| Formula | Space group | System | experiment | Functional | Result |
|---|---|---|---|---|---|
| La2CdSiO6 | R-3, no. 148 | on the lattice of MgLa2SiO6 | - | DFT (r2SCAN) | min. optical phonon freq. at Γ (imag. as negative) -39.22 cm⁻¹; mean electronic dielectric constant ε∞ 4.517; n∞ (orientational average) 2.125; ne − no -0.058 |
| GaOs | Pm-3m, no. 221 | on the lattice of FeGa | - | MS-PBEl | DOS near EF (about ±0.2 eV) 0.611 states/eV per atom; Fermi-surface average of vF 7.202 10⁵ m/s |
| Rh2CdHg3 | Cmmm | +1.5% uniaxial strain along [010] | - | DFT-PBEsol | DOS near EF (about ±0.2 eV) 0.371 states/eV per atom; total energy per atom referenced to zero strain 1.090 meV atom⁻¹; uniaxial stress (tension positive) 1.384 GPa |
| Fe9Ge | C2/m, no. 12 | - | - | hybrid DFT (HSE06) | DOS near EF (about ±0.2 eV) 0.388 states/eV per atom; DOS spin polarization near EF -38.40 %; highest spin moment of any atom 3.075 μ_B |
| ferroelectric orthorhombic hafnium(IV) oxide | - | - | HfO2 (monoclinic, P21/c): smallest direct gap 5.61 eV (powder, 300 K, diffuse reflectance) | hybrid DFT (HSE06) | theoretical minimum direct band gap 6.351 eV |
| titanium(IV) telluride | Pbcn, no. 60 | - | TiTe2 (P-3m1): band gap 0 eV (metallic, no gap) | N12 | theoretical Eg 0.00 eV |
| ZrSi2 | P6422 | - | - | DFT (r2SCAN) | DOS near EF (about ±0.2 eV) 0.403 states/eV per atom |
| AlIrMnTa | F-43m, no. 216 | +1.5% uniaxial strain along [111], other dimensions held | - | DFT-PBEsol | min. optical phonon freq. at Γ (imag. as negative) 163.0 cm⁻¹ |